Simulation summary

SnPtTe4 (P2/m), neutral Pt-on-Sn antisite, 24-atom cell
functional: rev-vdW-DF2
DOS near EF (about ±0.4 eV): 0.411 states/eV per atom

As2B2InP (No. 156), zinc-for-boron substitution (next to 4 As), 1/8 substitution
functional: DFT (r2SCAN)
DOS near EF (about ±0.4 eV): 0.129 states/eV per atom

FeGaLuO4 (No. 160)
functional: DFT (PBE)
remark: doubtful
DOS near EF (about ±0.4 eV): 0.428 states/eV per atom
degree of spin polarisation around EF: -96.00 %

O6Pb2TiV (No. 123), arsenic-for-oxygen substitution (site 1 of 5), x_As = 8.33%
functional: DFT (LDA)
remark: doubtful
DOS near EF (about ±0.4 eV): 0.215 states/eV per atom
degree of spin polarisation around EF: 15.00 %

TaNbCo4 (F-43m)
functional: DFT (PBEsol)
DOS near EF (about ±0.4 eV): 1.522 states/eV per atom
degree of spin polarisation around EF: -5.57 %
maximum site-projected spin moment: 0.186 μ_B

WMo3 (Cmmm), Ta substituting for Mo (next to 8 Mo), 8.33% Ta
functional: DFT (PBEsol)
remark: doubtful: the k-mesh, or the interpolation on it, may be too coarse
DOS near EF (about ±0.4 eV): 0.534 states/eV per atom

VWO5 (Pm)
functional: optB88-vdW
DOS near EF (about ±0.4 eV): 0.300 states/eV per atom
degree of spin polarisation around EF: 56.20 %
maximum site-projected spin moment: 0.718 μ_B

MoNbS2Se2 (No. 187), bismuth-for-sulfur substitution, x_Bi = 25%
functional: DFT (PBE)
DOS near EF (about ±0.4 eV): 0.519 states/eV per atom

CGa4 (No. 166), neutral carbon vacancy defect (4-fold site), periodic cell with 30 atoms
functional: DFT (r2SCAN)
DOS near EF (about ±0.4 eV): 0.233 states/eV per atom

Mo3ReS8 (No. 25), selenium-for-sulfur substitution (site 1 of 4), 1/16 substitution
functional: PBE+D3(BJ)
DOS near EF (about ±0.4 eV): 0.208 states/eV per atom

CuCo2S4 (I41/amd), neutral Cu vacancy, 28-atom cell
functional: DFT (PBE)
DOS near EF (about ±0.4 eV): 0.586 states/eV per atom

CoPd (R-3m)
functional: DFT (PBE)
DOS near EF (about ±0.4 eV): 1.251 states/eV per atom
degree of spin polarisation around EF: -71.88 %
maximum site-projected spin moment: 1.909 μ_B
experiment: CoPd (alloy, Fm-3m): ordered moment = 2 μB (for Co, neutron diffuse scattering)

(010)-oriented orthorhombic GeNi surface, film thickness 7.0 Å
functional: AM05
DOS near EF (about ±0.4 eV): 0.555 states/eV per atom

L12 Co3Nb
functional: DFT (r2SCAN)
DOS near EF (about ±0.4 eV): 0.836 states/eV per atom

CGe3Si4 (No. 1), boron-for-carbon substitution, 1/4 substitution
functional: DFT (LDA)
DOS near EF (about ±0.4 eV): 0.106 states/eV per atom

AsGa2N (No. 156), neutral gallium vacancy defect (4-fold site), periodic cell with 36 atoms
functional: DFT (PBEsol)
DOS near EF (about ±0.4 eV): 0.153 states/eV per atom

tetrataenite (FeNi)
functional: DFT (PBEsol)
remark: doubtful
DOS near EF (about ±0.4 eV): 0.743 states/eV per atom

C7GeSi8 (No. 6), boron-for-carbon substitution (site 7 of 7), x_B = 7.14%
functional: DFT (r2SCAN)
DOS near EF (about ±0.4 eV): 0.028 states/eV per atom

BaBrNNa2 (No. 123)
functional: PBE+D3
DOS near EF (about ±0.4 eV): 0.247 states/eV per atom

NbWMo2S8 (Pmm2)
functional: GFN1-xTB (tight binding)
DOS near EF (about ±0.4 eV): 0.295 states/eV per atom

AlBaGe (No. 187), neutral hydrogen interstitial, periodic cell with 24 atoms
functional: TPSS
DOS near EF (about ±0.4 eV): 0.438 states/eV per atom

CN2Ta3 (No. 25)
functional: DFT (PBEsol)
DOS near EF (about ±0.4 eV): 0.232 states/eV per atom

SnPt3SSe7 (Pm), neutral Pt vacancy (next to 2 S and 4 Se), 24-atom cell
functional: PBE+D3(BJ)
DOS near EF (about ±0.4 eV): 0.333 states/eV per atom

CHfW (No. 156), neutral oxygen interstitial, periodic cell with 27 atoms
functional: DFT (r2SCAN)
remark: doubtful: the average over energy may be far from the value at the Fermi level itself, and can even change the other way
DOS near EF (about ±0.4 eV): 0.374 states/eV per atom

Ta7TiC8 (Pmmm), W substituting for Ta (site 3 of 4), 14.3% W
functional: DFT (PBE)
DOS near EF (about ±0.4 eV): 0.337 states/eV per atom

PtRu2 (No. 155), palladium-for-ruthenium substitution (next to 6 Pt and 6 Ru), 1/16 substitution
functional: DFT (PBEsol)
DOS near EF (about ±0.4 eV): 1.179 states/eV per atom

semi-Heusler CuMnSb, arsenic-for-antimony substitution, 1/8 substitution
functional: DFT (PBEsol)
remark: not the ground state
DOS near EF (about ±0.4 eV): 0.528 states/eV per atom
degree of spin polarisation around EF: -32.52 %
net magnetic moment of the simulation cell (spin only): 33.95 μ_B
maximum site-projected spin moment: 3.828 μ_B

Fe2P (No. 129), manganese-for-iron substitution (13-fold site), x_Mn = 25%
functional: TPSS
DOS near EF (about ±0.4 eV): 0.823 states/eV per atom
degree of spin polarisation around EF: -46.47 %
net magnetic moment of the simulation cell (spin only): 6.765 μ_B
maximum site-projected spin moment: 2.893 μ_B

Ag3Sb (No. 59), neutral antimony vacancy defect, periodic cell with 32 atoms
functional: DFT (PBE)
DOS near EF (about ±0.4 eV): 0.277 states/eV per atom

GeMg5 (No. 155), cadmium-for-magnesium substitution (next to 3 Ge and 9 Mg), 1/20 substitution
functional: RPBE
remark: doubtful
DOS near EF (about ±0.4 eV): 0.441 states/eV per atom

C5GeSi6 (No. 25), boron-for-carbon substitution (site 3 of 3), x_B = 10%
functional: PBE+D3(BJ)
DOS near EF (about ±0.4 eV): 0.051 states/eV per atom

NbRu3 (No. 123), -1.6% biaxial strain in the (001) plane
functional: DFT (PBEsol)
DOS near EF (about ±0.4 eV): 1.065 states/eV per atom